MS-PBEl run on Fe₂Co₂Al₃Si (space group #123) finished: calculated bandgap energy = 0.00 eV
PBE0 run on La₄Ti₃O₁₂ (space group #148), P = 12 GPa finished: calculated min. direct gap = 5.337 eV [measured: La4Ti3O12 (R-3) at ambient pressure: band gap 3.95 eV (powder, diffuse reflectance onset)]
DFT (LDA) run on C4H8N2O4 (space group C2/m), at 6 GPa finished: calculated bandgap energy = 2.68 eV
DFT (PBEsol) run on CoPd₇Pt (space group #44), spins antiparallel between neighbouring (110) planes finished: ρ = 12.97 g/cm^3, mean nearest-neighbour distance = 2.676 Å